Simulation summary

We ran DFT (PBEsol) on tetragonal Ba2La5As2Se3S2 (I4/mmm) and found that its ρ_calc is 5.88 g/cm^3, its energy above the convex hull of competing phases is 45 meV per atom and its electronic density of states at the Fermi level N(EF) is 0.34 per eV per atom.

When TlSc3(BO3)4 (R32) is calculated with hybrid DFT (HSE06), the theoretical minimum direct energy gap is 2.89 eV.

When orthorhombic USeS (Pnma) is calculated with DFT (r2SCAN) (remark: the magnetic order is undecided), the maximum magnetic moment on an individual atom is 1.93 μB, the μ_0M_s is 0.35 T, the Fermi-level spin polarization magnitude is 97 % and the E(lowest non-FM order) − E(FM) is 3 meV per magnetic atom. When it is measured, the saturation moment per atom is 0.3633 μB (2 K, SQUID magnetometry).

We ran DFT (r2SCAN) on rhombohedral indium titanium nitride (In2Ti8N9) (R-3m) and found that its formation energy per atom is -1.6 eV atom⁻¹.

We ran r²SCAN+rVV10 on Mg2CdBe2Te5 (Cc) and found that its ρ_calc is 4.72 g/cm^3, its energy above the convex hull of competing phases is 35 meV per atom and its cohesive energy is 3.19 eV atom⁻¹.

When monoclinic hafnium molybdenum nitride (Hf11MoN16) (P2) is calculated with r²SCANh, the formation energy per atom is -1.6 eV atom⁻¹.

We ran r²SCAN+rVV10 on trigonal strontium hafnium nitride (SrHf2N3) (P-3m1) and found that its formation energy per atom is -1.8 eV atom⁻¹.

When monoclinic Cs8Mg3Cd9Te4S12 (Pc) is calculated with r²SCAN+rVV10, the ρ_calc is 4.53 g/cm^3, the energy above the convex hull of competing phases is 35 meV per atom and the cohesive energy is 3.09 eV atom⁻¹.

We ran DFT (PBEsol) on cubic Zr7C2N6 (P4332) and found that its V/N is 13 Å³ per atom.

When monoclinic cadmium indium telluride (Cd2In2Te5) (P21) is calculated with r²SCAN+rVV10, the ρ_calc is 5.76 g/cm^3, the energy above the convex hull of competing phases is 8 meV per atom and the cohesive energy is 2.75 eV atom⁻¹.

When orthorhombic Ti-Ga-Sn compound Ti15Ga5Sn4 (Ima2) is calculated with DFT (r2SCAN), the ρ_calc is 6.14 g/cm^3, the energy above the convex hull of competing phases is 6 meV per atom, the cohesive energy is 4.53 eV atom⁻¹ and the electronic density of states at the Fermi level N(EF) is 0.74 per eV per atom.

We ran r²SCAN+rVV10 on the (0001) trigonal HgGaIO6 surface (P-31c) and found that its semilocal IP is 7.23 eV and its χ (semilocal DFT) is 6.15 eV.